formula; symmetry; experimental value; method; remark; result
orthorhombic RbKMgH₄; Cmcm; -; DFT (r2SCAN); -; "m_e* along c 0.45 m₀; electron mass parallel to the a-axis 0.50 m₀; effective electron mass in the b direction 0.53 m₀"
hexagonal SnGe; P6₃mc; -; DFT (r2SCAN); -; D(E_F) 0.010 per eV per atom
Mg3Au4Al2; C2/m; -; DFT (r2SCAN); -; "abs. cross section per particle volume (small sphere in water, 400–700 nm) 15 μm²/μm³; abs. cross section per particle volume (small sphere in water, 700–1350 nm) 2.7 μm²/μm³"
Pd4Pt2Sn; C2/m; -; DFT (r2SCAN); -; "imaginary dielectric function ε_2 (interband only) at 3 eV 11; imaginary dielectric function ε_2 (interband only) at 5 eV 5.7"
orthorhombic Sr₂YAlCr₂O₇; Ima2; -; r2SCAN+U; -; "∂E_g/∂p -15.8 meV/GPa; computed bandgap volume deformation potential α_V 1.72 eV; computed hydrostatic deformation potential of the lowest direct gap (dE/d ln V) 1.63 eV; logarithmic derivative of the magnetic moment with respect to volume 0.43; bulk modulus B 109 GPa"
monoclinic CdZn₂F₆; C2/m; -; DFT (r2SCAN); -; "zz component of the Cd electric-field-gradient tensor in its principal axis system 8.88 ×10²¹ V/m²; cadmium electric field gradient (EFG) asymmetry parameter 0.00; zz component of the Zn electric-field-gradient tensor in its principal axis system 2.63 ×10²¹ V/m²; zinc electric field gradient (EFG) asymmetry parameter 0.10; absolute value of eQV_zz/h at the zinc nucleus 7.77 MHz; highest zero-field quadrupole resonance frequency of the Zn nuclei 2.33 MHz"
triclinic MnTi₅Se₁₀; P-1; -; DFT (r2SCAN); -; "elastic modulus c44 31.1 GPa; elastic modulus c55 40.8 GPa; elastic modulus c66 29.2 GPa; elastic modulus c14 2.4 GPa; elastic modulus c15 -1.8 GPa; elastic modulus c16 3.2 GPa"
Ba2CaTaO6; C2/m; -; DFT (r2SCAN); -; E_form -3.06 eV/atom
epsilon-VO(PO₄); Cc; -; r2SCAN shifted to the HSE06 gap; -; "static refractive index n(0) 2.05; clamped-ion dielectric permittivity ε(∞) 4.20; optical constant n at 589 nm 2.15; zero-frequency electronic birefringence Δn(0) 0.072; optical birefringence at 589 nm 0.069; Abbe number 14"
orthorhombic NbVMn; Amm2; -; DFT (r2SCAN); -; "G 78.9 GPa; elastic modulus (E) 202 GPa; Poisson's ratio ν 0.28; density ρ 7.54 g/cm3; bulk modulus B 151 GPa; universal elastic anisotropy index 0.05"
trigonal NiSnCl₆; P-31c; -; r2SCAN+U+rVV10; -; "in-plane electron effective mass m*_ab 2.2 m₀; m_e* along c 1.6 m₀"
orthorhombic AlGeTe₃; Cmc2₁; -; r2SCAN+rVV10; -; D(E_F) 0.47 per eV per atom
Sc5Pt2Sb; I4/mcm; -; DFT (r2SCAN); -; "width of the hyperbolic frequency range 0.00 eV; mean imaginary dielectric constant ε₂ due to interband transitions at wavelengths of 800 to 2500 nm 37"
Li2TlBiCl6; R-3; -; r2SCAN+rVV10; -; "highest zero-field quadrupole resonance frequency of the Bi nuclei 8.86 MHz; zz component of the Cl electric-field-gradient tensor in its principal axis system 7.90 ×10²¹ V/m²; chlorine electric field gradient (EFG) asymmetry parameter 0.21; absolute value of eQV_zz/h at the chlorine nucleus 15.6 MHz; highest zero-field quadrupole resonance frequency of the Cl nuclei 7.86 MHz"
Na2CaP2O7; P-1; -; DFT (r2SCAN); -; "hole effective mass at 7 degrees from the direction perpendicular to the bc plane 9.9 m₀; m_h* (14° from b) 29 m₀"
tetragonal K₃MnO₄; I-42m; -; r2SCAN+U; -; valence-band hole effective mass within the ab plane 4.0 m₀
tetragonal SmGdV₂O₈; I-4m2; -; r2SCAN shifted to the HSE06 gap; 4f levels left out; "absorption threshold for vertical transitions at α = 1 μm⁻¹ 4.80 eV; computed onset energy in excess of the band gap E_g 0.32 eV; absorption threshold for vertical transitions at α = 10 μm⁻¹ 5.21 eV; linear absorption coefficient (direct transitions, 589 nm) 0.00 per μm; ideal solar cell efficiency η (thickness L = 0.5 μm, direct absorption) 0.0 %"
tetragonal Zr₂AuGa; P4/mmm; -; DFT (r2SCAN); -; "per-atom electron population of the occupied Ga(4p) states 2.5; band center ε_4p − E_F of occupied Ga states -2.68 eV"
double perovskite Ca₂FeReO₆; -; bulk modulus 189 GPa (powder, 295 K, synchrotron XRD in a diamond anvil cell to about 30 GPa); r2SCAN+U; -; "G 66.9 GPa; elastic modulus (E) 174 GPa; Poisson's ratio ν 0.30; density ρ 5.96 g/cm3; bulk modulus B 146 GPa; universal elastic anisotropy index 0.25"
hexagonal Ca₂Mg₂GeSi; P-6m2; -; hybrid DFT (HSE06); -; computed bandgap 0.00 eV
monoclinic KNd(SO₄)₂; P2₁/c; -; DFT (r2SCAN); 4f levels left out; computed bandgap 6.28 eV
orthorhombic MgZr₅Ir₆; Immm; -; DFT (r2SCAN); -; "bare Drude plasma energy 4.58 eV; smallest principal value of unscreened ħω_p 3.32 eV; lowest-energy plasmon 13.40 eV; localised surface plasmon Q factor (−ε_1/ε_2) for 633 nm light 0.07; solar absorptivity of the opaque material 41 %; luminous transmittance of a 10 nm thick film 23 %"
tetradymite-type Sb₂Te₂Se; R-3m; bulk modulus 44 GPa (powder, high-pressure X-ray diffraction); r2SCAN+rVV10; -; "∂E_g/∂p -144 meV/GPa; computed bandgap volume deformation potential α_V 4.05 eV; computed hydrostatic deformation potential of the lowest direct gap (dE/d ln V) 4.05 eV; bulk modulus B 28.1 GPa"
tetragonal TlAg₂InSe₄; I-4; -; r2SCAN+rVV10; -; E_form -0.35 eV/atom